Simulation summary

1. α-quartz germanium dioxide [P3₂21, No. 154]: DFT-PBEsol ρ_calc 4.251 g/cc, ⟨dNN⟩ 1.752 angstrom, unit cell dimension a 4.987 angstrom, length of lattice vector c 5.691 angstrom, average distance from Ge to its 4 nearest neighbors 1.755 angstrom; vs lab value: density = 4.28 g/cm³ (hexagonal quartz-like), a = 4.987, c = 5.652 Å (alpha-quartz type, 300 K, diffraction)
2. MgLiNiIn [I-4m2]: DFT-PBE ρ_calc 5.322 g/cc, ⟨dNN⟩ 2.748 angstrom, average distance from Ni to its 8 nearest neighbors 2.748 angstrom, average distance from Li to its 8 nearest neighbors 2.748 angstrom
3. Al8C3Si2Ge [Cm]: DFT-PBE ρ_calc 2.811 g/cc, ⟨dNN⟩ 2.160 angstrom, unit cell dimension a 18.99 angstrom, b 3.157 angstrom, length of lattice vector c 7.546 angstrom, cell angle beta (conventional cell) 96.16 °
4. MoPt₃SSe₄Te₃ [Pm, No. 6]: rev-vdW-DF2 ρ_calc 8.768 g/cc, ⟨dNN⟩ 2.555 angstrom, unit cell dimension a 6.343 angstrom, b 3.493 angstrom, length of lattice vector c 12.07 angstrom, cell angle beta (conventional cell) 91.09 °
5. Bi6Sb2SeSTe10 [P1]: PBE+D3(BJ) ρ_calc 7.401 g/cc, ⟨dNN⟩ 2.977 angstrom, unit cell dimension a 8.591 angstrom, b 8.598 angstrom, length of lattice vector c 10.41 angstrom, average distance from Se to its 3 nearest neighbors 2.903 angstrom
6. Sb2SeSI2 [Pmc21]: PBE+D3(BJ) ρ_calc 5.647 g/cc, ⟨dNN⟩ 2.765 angstrom, unit cell dimension a 4.082 angstrom, b 10.25 angstrom, length of lattice vector c 8.549 angstrom, average distance from Se to its 3 nearest neighbors 2.738 angstrom
7. Pb4Te3S [Pm-3m]: DFT-PBEsol ρ_calc 8.152 g/cc, ⟨dNN⟩ 3.164 angstrom, unit cell dimension a 6.328 angstrom, average distance from Te to its 6 nearest neighbors 3.164 angstrom, average distance from S to its 6 nearest neighbors 3.164 angstrom
8. Cd₄S₃Te [P4̄3m, No. 215]: DFT-PBEsol ρ_calc 5.182 g/cc, ⟨dNN⟩ 2.576 angstrom, unit cell dimension a 5.998 angstrom, average distance from Te to its 4 nearest neighbors 2.746 angstrom, average distance from S to its 4 nearest neighbors 2.551 angstrom